First-principles data

| Compound | Space group | Method | Bulk modulus B [GPa] | experiment |
|---|---|---|---|---|
| Ti$_{2}$TaWN$_{2}$ | #99 | PET-MAD-S 1.6 (machine-learned potential) | 191 | - |
| Ti$_{3}$CN$_{2}$ | #71 | PET-OMat-S (machine-learned potential) | 255 | - |
| Ni$_{2}$GeSi | #4 | MACE-MPA-0 (machine-learned potential) | 157 | - |
| Sr$_{3}$Ca$_{5}$ | #139 | r²SCAN+D3(BJ) | 16 | - |
| Cd3ZnHgSeTe4 | C222 | SevenNet-0 (machine-learned potential) | 37 | - |
| Zn4TeSe2S | P-42m | SevenNet-l3i5 (machine-learned potential) | 56 | - |
| HfZrTi$_{2}$S$_{8}$ | #10 | SevenNet-0+D3(BJ) (machine-learned potential) | 48 | - |
| BaCo$_{2}$AsPO$_{8}$ | #146 | MACE-MPA-0 (machine-learned potential) | 67 | - |
| Fe$_{2}$CoRh | #225 | DFT-PBEsol | 221 | - |
| LiGaS2 | Pmn21 | MACE-MPA-0+D3(BJ) (machine-learned potential) | 52 | - |
| HfSn$_{2}$Se$_{6}$ | #12 | PET-OMat-S+D3(BJ) (machine-learned potential) | 36 | - |
| face-centered cubic Au | - | CHGNet 0.3.0 (machine-learned potential) | 107 | bulk modulus = 173.2 GPa (300 K) |
| Na$_{7}$LiSe$_{4}$ | #215 | MACE-MPA-0 (machine-learned potential) | 28 | - |
| WMoSi$_{4}$ | #3 | DFT-PBE | 214 | - |
| Cd$_{2}$In$_{2}$AlGaO$_{8}$ | #12 | SevenNet-0 (machine-learned potential) | 141 | - |
| Li$_{2}$TaNbO$_{6}$ | #146 | DFT-PBE | 113 | - |
| Pd2GeSi | Pmn21 | PET-OMat-S (machine-learned potential) | 135 | - |
| Nb$_{2}$SC | #44 | DFT-PBE | 223 | - |
| KSi$_{3}$P$_{3}$ | #62 | PET-OMAD-S (machine-learned potential) | 25 | - |
| In$_{2}$Al$_{5}$Ga | #69 | PET-OMat-S (machine-learned potential) | 48 | - |
| KRbY$_{2}$Cd$_{2}$As$_{4}$ | #8 | PET-MAD-S 1.6 (machine-learned potential) | 47 | - |
| Ag$_{2}$CuSn | #11 | PET-MAD-S 1.6 (machine-learned potential) | 88 | - |
| Ni$_{2}$Al$_{3}$In$_{3}$ | #10 | PET-OMat-S (machine-learned potential) | 64 | - |
| SrZrO$_{3}$ | #127 | MACE-MPA-0+D3(BJ) (machine-learned potential) | 150 | SrZrO3 (Pnma): bulk modulus = 157 GPa (powder, quoted from McKnight et al. and Knight and Bull) |